First-principles data

[HSE06] LaPO4 (space group I41/a): enthalpy of formation = -3.19 eV atom⁻¹; vs experimental value: LaPO4 (P21/c): formation enthalpy = -1994 kJ/mol (powder, 298 K, oxide melt solution calorimetry)
[optB86b-vdW] Y3Pd2Cd (space group P4/mmm, tetragonal) (remark: doubtful: it includes the strain energy of another functional's geometry): enthalpy of formation = -0.72 eV atom⁻¹
[optB88-vdW] Sn7Ge4Pb (space group P3m1, trigonal) (remark: doubtful: it includes the strain energy of another functional's geometry): enthalpy of formation = 0.08 eV atom⁻¹
[HSE06] PbCr2O5 (space group P2_1/m, monoclinic) (remark: not the ground state; doubtful: it includes the strain energy of another functional's geometry): enthalpy of formation = -1.65 eV atom⁻¹